Within GGA-PBE, Hf3NbTi2C6 in C2/m, No. 12 (-0.5% equibiaxial strain in (001)) is found to have a computed electronic band gap of 0.0 eV.
Within GGA-PBEsol, Co in Fm-3m, No. 225 (moments aligned ferromagnetically) is found to have an atomic volume of 10 Å³ per atom. Experimentally, Co (Fm-3m) has a volume of 11.17 Å³/atom (diffraction).
AgNi2Al in F-43m (at 12 GPa) was studied in GGA-PBEsol, where its a-axis lattice constant equals 5.760 Å, its D_calc equals 8.767 g/cc, its nearest-neighbor distance averaged over all atoms equals 2.494 Å, its shortest Ni–X distance (X in the first shell) equals 2.494 Å, its distance from Ni to its farthest first-shell neighbor equals 2.494 Å and its volume change equals -5.956 %.
Within PBE+D3(BJ), NiClI in R3m (at 2 GPa) is found to have a volume change of -6.350 %.
AlWMo in Imm2, No. 44 was studied in GGA-PBEsol, where its computed electronic band gap equals 0.0 eV.
Within GGA-PBEsol, W2HfSnTe8 in C2/m is found to have a computed electronic band gap of 0.0 eV.
GaAl2As3 in I-4m2 (on the lattice of GaAl2P3) was studied in GGA-PBEsol, where its modulus of rigidity (Hill average) equals 40.03 GPa, its E_VRH equals 107.6 GPa, its C11 equals 179.0 GPa, its C12 equals 68.03 GPa and its C13 equals 97.65 GPa.
Within PET-OMat-S+D3(BJ) (machine-learned potential), Ba3ZrSn2O9 in P4/mmm, No. 123 ([001] axis strained uniaxially by +1%) is found to have an atomic volume of 15 Å³ per atom.
W2N in P-31m, No. 162 was studied in GGA-PBE, where its D_calc equals 16.93 g/cc, its nearest-neighbor distance averaged over all atoms equals 2.083 Å, its a-axis lattice constant equals 5.181 Å, its c-axis length equals 4.831 Å and its average distance from the W site to its 3 nearest neighbors equals 2.108 Å. Experiment gives W2N (cubic, Fm-3m) a density of 17.7 g/cm³.
LuNbO2 in R-3m, No. 166 was studied in GGA-PBEsol, where its atomic volume equals 11 Å³ per atom.
Within rev-vdW-DF2, GeBi4Te7 in P-3m1, No. 164 (applied [1-100]–[0001] shear of +4.5%) is found to have a nearest-neighbor distance averaged over all atoms of 3.054 Å, a shortest Ge–X distance (X in the first shell) of 2.983 Å and a distance from Ge to its farthest first-shell neighbor of 3.038 Å.
Within PET-OMat-S (machine-learned potential), Li2ScTaRh4 in R-3m is found to have a C44 of 47.13 GPa.
LaPb2TaO6 in R3, No. 146 (R3 ordering, 59% unlike pairs) was studied in LAK (remark: doubtful: it includes the strain energy of another functional's geometry), where its formation energy from the elements equals -2.6 eV/atom.
Within WC, Na4IrO4 in I4/m, No. 87 (under an applied pressure of 5 GPa) is found to have a computed electronic band gap of 0.0 eV.
Within GGA-PBEsol, cubic perovskite SrZrO3 is found to have an atomic volume of 14 Å³ per atom. In the lab, SrZrO3 (Pnma) shows a volume of 13.79 Å³/atom (diffraction).
Na2CuNbO4 in P-6m2, No. 187 was studied in GGA-PBEsol, where its a-axis lattice constant equals 3.450 Å, its c-axis length equals 10.28 Å, its D_calc equals 4.175 g/cc and its nearest-neighbor distance averaged over all atoms equals 2.014 Å.
Within RPBE, HfWVC3 in P3m1, No. 156 is found to have a computed electronic band gap of 0.0 eV.
NaLaZr2O6 in I-42m, No. 121 (+2% equibiaxial strain in (001)) was studied in GGA-PBE, where its a-axis lattice constant equals 5.840 Å, its c-axis length equals 8.274 Å, its D_calc equals 5.181 g/cc, its nearest-neighbor distance averaged over all atoms equals 2.198 Å, its shortest Na–X distance (X in the first shell) equals 2.697 Å and its distance from Na to its farthest first-shell neighbor equals 2.920 Å.
A two-dimensional (2D) nanosheet of HfZrS2Se2 (biaxial strain ε∥ = -1%) was studied in GGA-PBEsol, where its nearest-neighbor distance averaged over all atoms equals 2.564 Å, its z_max − z_min of the atomic positions equals 3.248 Å, its shortest Zr–X distance (X in the first shell) equals 2.528 Å and its distance from Zr to its farthest first-shell neighbor equals 2.677 Å.
MnFeCo2Pt2Ni2 in P4/mmm, No. 123 was studied in AM05, where its mean density of states in a window of roughly ±0.4 eV centred on EF equals 1.011 states/eV per atom, its spin polarisation near the Fermi level equals -21.32 % and its maximum local spin moment equals 3.288 μB.
GeSi3O8 in Immm was studied in GGA-PBE, where its atomic volume equals 9 Å³ per atom.
Within HSE06@PBE, SnGeO3 in Cm, No. 8 (remark: doubtful: the step to a band edge, which was taken from another method's bands, may not hold here) is found to have a computed electronic band gap of 0.4 eV.
HfTiWN3 in P3m1, No. 156 was studied in PET-OMAD-S (machine-learned potential), where its atomic volume equals 10 Å³ per atom.
ScGaO3 in Pnma was studied in GGA-PBE, where its computed electronic band gap equals 4.0 eV.